Within r²SCAN, tetragonal RhLi4H4 in #87 is found to have a daylight through a 10 nm film of 82 %.
Within r²SCAN, orthorhombic Sc3PN in #63 is found to have a resistivity times mean free path along worst axis of 64.9 ×10⁻¹⁶ Ω m².
a SiO2(001) (I-42d)/cubic SrS(100) junction was studied in r2SCAN+rVV10, where its work of separation equals 0.60 J/m² and its interface dipole equals 1.42 eV.
Within r2SCAN+rVV10 with HSE06 band edges, the cubic PbTe(100)/hexagonal CdSe(11-20) interface (remark: this method missed its lab check) is found to have a conduction offset (film less substrate) of -0.23 eV.
Within r2SCAN + spin-orbit coupling, orthorhombic CoNiTe2 in #72 is found to have a magnetic anisotropy constant of 0.80 MJ/m³ and a magnetic anisotropy energy of 0.43 meV per magnetic atom.
Within r2SCAN with HSE06 band edges, S on O's site in triclinic WO3 in P-1 (site 2i at 0.22 0.03 1.01) is found to have a transition level above valence band (+3/+2) of 2.12 eV and a transition level below conduction band (+3/+2) of 0.85 eV.
Within r²SCAN, CuAlSeS in Cc (remark: signs depend on the cell's orientation) is found to have an electrons' part of the Pockels coefficient (r53) of 0.38 pm/V, an electrons' part of the Pockels coefficient (r51) of -0.23 pm/V, an electrons' part of the Pockels coefficient (r42) of 0.23 pm/V, an electrons' part of the Pockels coefficient (r62) of 0.30 pm/V, an electrons' part of the Pockels coefficient (r13) of -0.23 pm/V and an electrons' part of the Pockels coefficient (r23) of 0.23 pm/V.
Within r²SCAN, monoclinic CoBa3C4 in #12 is found to have a Neel temperature of 198 K and a fastest magnon speed of 77 km/s.
Within r2SCAN + spin-orbit coupling, YCo2Sb2 in P4/nmm is found to have an orbital moments (spins along c, Y) of -0.003 μB and an orbital moments (spins along a, Y) of -0.007 μB.
Within r²SCAN, orthorhombic Ga4PtRu3 in #47 is found to have a field gradient Vzz (Pt) of 14.1 ×10²¹ V/m² and a field gradient's asymmetry (Pt) of 0.49.
BaYMnO4 in Pnma was studied in r2SCAN+U shifted to the HSE06 gap, where its refractive index at 589 nm equals 2.14.
Osmium-189 Mössbauer spectra of tetragonal Os2ErSi2 in #139 was studied in r²SCAN, where its quadrupole coupling (Os) equals 12.80 mm/s, its field gradient Vzz (Os) equals 18.0 ×10²¹ V/m² and its field gradient's asymmetry (Os) equals 0.00.
Within r2SCAN+U, monoclinic dititanium trioxide in #15 is found to have a volume of 11 Å³/atom. Experiment gives Ti2O3 (R-3c) a volume of 10.53 Å³/atom (diffraction).
Within r²SCAN, Sr2PtIrO6 in C2/m is found to have a quadrupole coupling size (Ir) of 416 MHz and a highest NQR line (Ir) of 208 MHz.
an antifluorite Ir2P(100)/tetragonal HfH2(101) junction was studied in r2SCAN+rVV10 (remark: the work of separation and contact potential missed their lab checks), where its work of separation equals 4.62 J/m².
Within r2SCAN+rVV10, an orthorhombic Mo2C(010)/orthorhombic SiS2(010) junction is found to have a shortest distance across of 2.37 Å and an interface dipole of -0.38 eV.
Within r2SCAN + spin-orbit coupling, Ti4VPd in C2/m is found to have an orbital moments (spins along [0.02 0.02 1], V) of -0.022 μB and an orbital moments (spins along [1 −0.02 0.46], V) of -0.020 μB.
Within r²SCAN, hexagonal AuCaSb in #186 is found to have a quadrupole coupling size (Au) of 409 MHz and a highest NQR line (Au) of 204 MHz.
Within r²SCAN, the 193Ir Mössbauer spectrum of Zr3Ir2Si3 in Cmcm is found to have a quadrupole splitting (Ir) of 1.14 mm/s, a field gradient Vzz (Ir) of 6.44 ×10²¹ V/m² and a field gradient's asymmetry (Ir) of 0.97.
tetragonal Ir4Co3Fe in #139 was studied in r2SCAN + spin-orbit coupling, where its orbital moments (spins along c, Ir) equals 0.048 μB and its orbital moments (spins along a, Ir) equals 0.058 μB.
Negative charge carriers (e⁻) in monoclinic SnNS in #14 was studied in r2SCAN + spin-orbit coupling, where its Seebeck coefficient at 300 K (doping 1e+21 per cm³) equals -47 μV/K.
monoclinic Ga2Au2Se3S in #5 was studied in r²SCAN, where its rms displacement along one axis at 0 K (Au) equals 0.044 Å, its rms displacement along one axis at 0 K (Ga) equals 0.046 Å, its rms displacement along one axis at 0 K (Se) equals 0.045 Å and its rms displacement along one axis at 0 K (S) equals 0.052 Å.
monoclinic manganese bismuth selenide in #12 was studied in r2SCAN + spin-orbit coupling, where its orbital moments (spins along b, Mn) equals 0.015 μB, its orbital moments (spins along [2 0 −3], Bi) equals -0.003 μB and its orbital moments (spins along [2 0 −3], Mn) equals 0.016 μB.
Electrons in HfSiSe in P4/nmm was studied in HSE06 + spin-orbit coupling, where its highest power factor over relaxation time (900 K) equals 0.45 ×10¹⁰ W/(m K² s).
Sc2Ni21B6 in Fm-3m was studied in r²SCAN, where its Curie temperature equals 33 K and its magnon bandwidth equals 33 meV.
Within r2SCAN + spin-orbit coupling, tetragonal IrMn2Ti3 in #123 is found to have a magnetic anisotropy constant of -0.016 MJ/m³ and a magnetic anisotropy energy of -0.0042 meV per magnetic atom.
Within r²SCAN, KAg2MoCl8 in P-1 is found to have a Curie temperature of 84 K, a mean field temperature of 106 K, a Curie Weiss temperature of 106 K, a magnon bandwidth of 88 meV, a spin wave stiffness of 556 meV Å² and an exchange stiffness of 0.76 pJ/m.
Within r2SCAN + spin-orbit coupling, trigonal AlGaCo4La2 in #164 is found to have a magnetic anisotropy constant of -1.38 MJ/m³ and a magnetic anisotropy energy of -0.34 meV per magnetic atom.
C(O) in orthorhombic Te2SO7 in #31 (4b lattice site, (x, y, z) = (0.24, 0.91, 0.87), growth limit where this defect forms most easily) was studied in r2SCAN+rVV10 with HSE06 band edges (remark: further charges may be stable), where its formation energy with Fermi level at valence band top (charge +4) equals -2.98 eV, its formation energy with Fermi level at valence band top (charge +3) equals -1.05 eV and its formation energy with Fermi level at valence band top (charge +2) equals 0.20 eV.
The (C(O)–Ba(Hf)) defect complex in monoclinic hafnium(IV) oxide was studied in HSE (remark: the host may rearrange around Ba_Hf–C_O(+4); Ba_Hf–C_O(+4) may not be converged), where its transition level above valence band (+4/+2) equals 2.37 eV and its transition level below conduction band (+4/+2) equals 3.35 eV.
Within r2SCAN + spin-orbit coupling, Sc3Mg2Co in Cmmm is found to have a magnetic anisotropy constant of 0.037 MJ/m³ and a magnetic anisotropy energy of 0.030 meV per magnetic atom.
La6Pt2C in P21/c was studied in r²SCAN, where its field gradient Vzz (Pt) equals 24.6 ×10²¹ V/m², its field gradient's asymmetry (Pt) equals 0.29, its field gradient Vzz (C) equals -0.32 ×10²¹ V/m² and its field gradient's asymmetry (C) equals 0.97.